DFT results

[HSE06+D3(BJ)] CN6O [Pnma]: V/N = 14 A^3/atom [measured: volume 13.58 Å³/atom (150 K, diffraction)]
[SevenNet-0 (machine-learned potential)] Ba2HgAuAs2 (barium mercury gold arsenide) [P-6m2]: V/N = 30 A^3/atom
[LDA] AuO (gold oxide) [P42/mmc]: V/N = 14 A^3/atom
[HSE] BInNP [P3m1]: V/N = 14 A^3/atom
[LDA] antiperovskite AlCLa3: V/N = 26 A^3/atom
[r2SCAN+D3(BJ)] S2Se2SnTi [P-3m1]: V/N = 23 A^3/atom
[r²SCAN] A15 SiV3 [Pm-3n]: V/N = 13 A^3/atom [measured: volume 13.30 Å³/atom (diffraction)]
[HSE] GePb5Sn2 [Cmm2]: V/N = 37 A^3/atom